DFT results

C₁₀H₆Cl₂N₂S₂ (P1̄), 1 GPa; r2SCAN+D3(BJ); V/N 11.6 Å3/atom; vs measured: C10H6Cl2N2S2 (P-1) at ambient pressure: volume = 12.72 Å³/atom (153 K, diffraction)
CoNi2In3 (P-3m1); PET-OMat-S (machine-learned potential); shear modulus (VRH average) 35.15 GPa; E_VRH 95.57 GPa; elastic stiffness c11 179.7 GPa; elastic stiffness c12 87.12 GPa; elastic stiffness c13 72.79 GPa; elastic stiffness c33 194.2 GPa
NbW₃Co₈ (P4̄m2); r2SCAN meta-GGA; density of electronic states g(E) within roughly 0.4 eV on either side of the Fermi level 1.035 states/eV per atom; spin polarization near the Fermi level -22.57 %; largest local magnetic moment (spin contribution) 1.878 μ_B
MoCo₃Si₄ (R3), +1.5% equibiaxial strain in (101̄0); r2SCAN meta-GGA; V/N 12.0 Å3/atom
Mo2TiZr2N5 (R3m); MACE-MPA-0 (machine-learned potential); lowest zone-centre optic mode frequency (negative when imaginary) 71.62 cm^-1
AuAgNi₆In₄ (P3m1); r2SCAN meta-GGA; V/N 15.0 Å3/atom
Pb6ZnSTe6 (R3m); PET-OMAD-S (machine-learned potential); bulk modulus K 44 GPa
KPtO₆I (P312); r2SCAN meta-GGA (remark: doubtful); m_e* 2.68 m_e